C40 NbSi2 (P6422, hexagonal) by r2SCAN meta-GGA => C33 468.6 GPa, C44 144.2 GPa, Voigt-Reuss-Hill Poisson ratio ν_VRH 0.176, speed of sound (longitudinal, polycrystalline) 8.260 km s⁻¹, vt (polycrystal) 5.179 km s⁻¹, Debye temperature derived from elastic moduli 695.3 K [experiment: C33 = 468 GPa (single crystal, resonant ultrasound spectroscopy), C44 = 145.3 GPa (single crystal, resonant ultrasound spectroscopy), Poisson's ratio = 0.18 (295 K, resonant ultrasound), Debye temperature = 688 K (single crystal, from elastic constants by resonant ultrasound spectroscopy)]
NaLaTi2O6 (P4/mmm, tetragonal), pressure: 10 GPa by r2SCAN meta-GGA => cell volume per atom 11.2 Å3/atom
Mn2GeAl (P4/mmm, tetragonal) by DFT-LDA => orbital moment m_orb of the most strongly magnetic element 0.036 μB
Y2Nb2SiO9 (C2/m) by r2SCAN meta-GGA => theoretical band gap 0.22 eV
Be4CdTe5 (I-4m2, tetragonal) by DFT (PBEsol) => theoretical band gap 1.63 eV
CaTiN2 (I-42d, tetragonal) by r2SCAN meta-GGA => directional harmonic mean hole mass ⟨1/mh*⟩⁻¹ 1.182 m_0
Cs2KHfOF5 (I4mm, tetragonal) by DFT (PBEsol) => me* 0.47 m_0
SnGe2C3Si2 (P1, triclinic), -1.2% (001) biaxial strain by HSE06 hybrid DFT => theoretical band gap 0.66 eV
HfNi6Zn (P-6m2, hexagonal) by rev-vdW-DF2 => average DOS within approximately ±0.2 eV of the Fermi level 1.085 states/eV per atom, spin polarisation in the vicinity of the Fermi level -17.38 %, maximum spin magnetic moment on a single atom 0.080 μB
C7H11NO4 (P21, monoclinic) by rVV10 => cell volume per atom 7.9 Å3/atom [experiment: volume = 8.09 Å³/atom (100 K, diffraction)]
TaTi3Co12 (Immm, orthorhombic), pressure: 1.5 GPa by r2SCAN meta-GGA (remark: doubtful) => longest Ti bond length in the first coordination shell 2.596 Å, volumetric strain -0.774 %
Mg2Zn6SeSTe6 (Cm, monoclinic) by DFT (PBEsol) => me* 0.11 m_0